formula & space group & system & theory & remark & result & experiment \\
\hline
Mn₂In intermetallic & Cmcm, orthorhombic & - & hybrid DFT (HSE06) & not the ground state; doubtful: it relaxed to a cell whose proportions differ from the given one's by over 8% & formation enthalpy 0.03 eV/atom & - \\
PdAl₂ intermetallic & Fm3̄m, cubic & biaxially strained by -1.5% in the (110) plane & r2SCAN-L & - & electronic density of states near the Fermi level (within about 0.2 eV) 0.388 states/eV per atom; average Fermi velocity 10.41 10⁵ m/s; strain energy 3.678 meV per atom; average in-plane stress (tensile positive) -2.425 GPa & - \\
HfTiAu2 & C2/m & +3.6% uniaxial strain along [100] & PBEsol+DMFT & - & maximum dynamically screened moment of a d shell in the paramagnetic state 0.895 μB; max. instantaneous d moment 1.821 μB; m*/m_band 1.788 & - \\
C₇H₄I₂O & P2₁, monoclinic & - & r2SCAN+D3(BJ) & - & CBM effective mass 3.82 m_e & - \\
Hf₃Si₂N & P3̄m1, trigonal & - & PET-OMat-S (machine-learned potential) & doubtful: it relaxed to a cell whose proportions differ from the given one's by over 8% & volume 16.3 Å³/atom & - \\
cadmium mercury selenide Cd₆HgSe₇ & R3m, rhombohedral & - & PET-OMAD-S+D3(BJ) (machine-learned potential) & without LO-TO splitting & top zone-centre optical mode 202 cm⁻¹ & - \\
Pb4SnSe3Te2 & I4mm & - & hybrid DFT (HSE06) & - & volume 31.3 Å³/atom & - \\
Nb₄Cu₃ intermetallic & P6/mmm, hexagonal & - & HISS & - & electronic density of states near the Fermi level (within about 0.2 eV) 0.645 states/eV per atom; shear modulus (VRH average) 69.79 GPa; Young's modulus E in the Hill approximation 185.1 GPa; elastic tensor component C11 267.5 GPa; elastic tensor component C12 160.8 GPa; elastic tensor component C13 98.20 GPa & - \\
niobium tetrafluoride (NbF₄) & I4/mmm, tetragonal & biaxially strained by +3% in the (001) plane & DFT (LDA) & - & volume 12.4 Å³/atom & - \\
CoPt₂In₃ intermetallic & P3̄m1, trigonal & - & MS1 & doubtful: it includes the strain energy of another functional's geometry & formation enthalpy -0.32 eV/atom & - \\
TaMo₁₅ intermetallic & Pm3̄m, cubic & biaxially strained by +0.5% in the (001) plane & DFT (r2SCAN) & - & volume 15.9 Å³/atom & - \\
cerium bromide (CeBr₃) & P6₃/m, hexagonal & - & hybrid DFT (HSE06) & - & theoretical band-gap energy 3.72 eV & CeBr3 (P63/m): optical gap = 3.6 eV (film, lowest absorption peak) \\
Ni₂CoPb intermetallic & F4̄3m, cubic & - & DFT (r2SCAN) & - & electronic density of states near the Fermi level (within about 0.2 eV) 0.843 states/eV per atom; average Fermi velocity 4.123 10⁵ m/s; spin polarisation of the electronic states near the Fermi level -48.60 %; largest on-site spin moment 1.778 μB & - \\
titanium zinc nitride Ti₂ZnN & R3̄m, rhombohedral & - & DFT (PBEsol) & - & electronic density of states near the Fermi level (within about 0.2 eV) 0.693 states/eV per atom; average Fermi velocity 2.835 10⁵ m/s & - \\
SbCl5 & P21/c & at 3 GPa & r2SCAN+D3(BJ) & - & softest optical mode frequency at q = 0 (negative if unstable) 37.02 cm⁻¹ & - \\
rubidium neodymium sulfide RbNdS₂ & R3̄m, rhombohedral & +4.5% shear, axes [0001] and [112̄0] & CHGNet 0.3.0 (machine-learned potential) & - & strain energy 2.277 meV per atom; shear stress 0.562 GPa & - \\
TaS2 & R-3m & - & HSE06+D3(BJ) & - & formation enthalpy -1.25 eV/atom & TaS2 (P63/mmc): formation enthalpy = -354 kJ/mol, or -1.223 eV/atom (powder, Kubaschewski's thermochemical tables) \\
NbLi₃S₂Se₂ & Cmm2, orthorhombic & biaxially strained by -0.8% in the (100) plane & hybrid DFT (HSE06) & - & theoretical minimum direct band gap 3.758 eV & - \\
Bi2AlS4Cl & C2/m & - & DFT (r2SCAN) & - & formation enthalpy -0.81 eV/atom & - \\
strontium zirconium oxide Sr₂Zr₃O₈ & C2/m, monoclinic & - & SevenNet-0+D3(BJ) (machine-learned potential) & - & formation enthalpy -3.32 eV/atom & - \\
MnRh₅Ga₆ intermetallic & Immm, orthorhombic & - & PET-OMat-S (machine-learned potential) & - & shear modulus (VRH average) 64.28 GPa; Young's modulus E in the Hill approximation 172.1 GPa; ν (Hill average) 0.339; polycrystalline longitudinal sound velocity 5.143 km/s; v_t (polycrystal) 2.539 km/s; θ_D^el 354.6 K & - \\
In2Se & Fmm2 & at 1.5 GPa & TM & doubtful: it relaxed to a cell whose proportions differ from the given one's by over 8% & volume 23.8 Å³/atom & - \\
ordered SnS₀.₂Te₀.₈ & R3̄m, rhombohedral & - & optB88-vdW & doubtful: it includes the strain energy of another functional's geometry & formation enthalpy -0.39 eV/atom & - \\
hafnium tantalum nitride HfTa₃N₄ & C2/m, monoclinic & in the unit cell of HfMo₃N₄ & DFT (r2SCAN) & - & average nearest-neighbor distance 2.191 Å; average distance from the Ta site to its 6 nearest neighbors 2.199 Å & - \\